crystal & space group & system & theory & remark & result & measured \\
\hline
Y$_{2}$Si$_{2}$O$_{7}$ (YDS) & #11 & temperature: 300 & Boltzmann equation in the hybrid HSE06 & - & direction-averaged lattice thermal conductivity κ$_{lat}$ at 300 K from the HSE06 phonon BTE 6.77 W/mK; lattice contribution to the thermal conductivity at 300 K, minimized over direction (Boltzmann equation, HSE06 hybrid functional) 6.48 W/mK; anisotropy factor κ$_{lat}$(max)/κ$_{lat}$(min) at T = 300 K from the BTE with the HSE06 hybrid functional 1.11; average phonon linewidth as a percentage of frequency at 300 K from a BTE calculation at the HSE06 level 1.68 %; coherence fraction κ$_{C}$/κ$_{L}$ at 300 K (HSE06, BTE) 5.33 % & Y2Si2O7 (C2/m): thermal conductivity 6.5 W/(m K) (polycrystal, 295 K, TDTR on single grains) \\
Na2UF6 & P-3 & - & harmonic phonons (r2SCAN+U, with PBEsol+U's Born charges) & - & lowest optical phonon frequency at Γ from r2SCAN+U (negative if imaginary) 47 cm⁻¹; average vibrational frequency from r2SCAN with a Hubbard U correction 231 cm⁻¹; phonon zero-point energy E$_{ZP}$ from r2SCAN with a Hubbard U correction 43.1 meV/atom; maximum phonon frequency (r2SCAN+U) 511 cm⁻¹ & - \\
TlBa$_{2}$PbO$_{6}$ & #53 & - & r2SCAN+rVV10 & - & formation energy per atom -1.77 eV/atom & - \\
AgCuZnGaSe$_{4}$ & #82 & - & r2SCAN+rVV10, from the optical spectrum & - & free-carrier plasma energy 2.44 eV & - \\
LiBiSnS$_{4}$(101) & #126 & - & r2SCAN+rVV10 & perhaps lowered by a distortion & specific surface energy 0.39 J m-2 & - \\
Ca$_{5}$Sm$_{2}$Rh & #166 & no spin & r²SCAN & - & formation energy per atom -0.20 eV/atom & - \\
KLuW2O8 & C2/c & (110) surface & r²SCAN & - & IP 6.94 eV & - \\
TaMo$_{3}$ & #225 & - & r²SCAN & - & net spin moment 0.00 μ_B/atom & - \\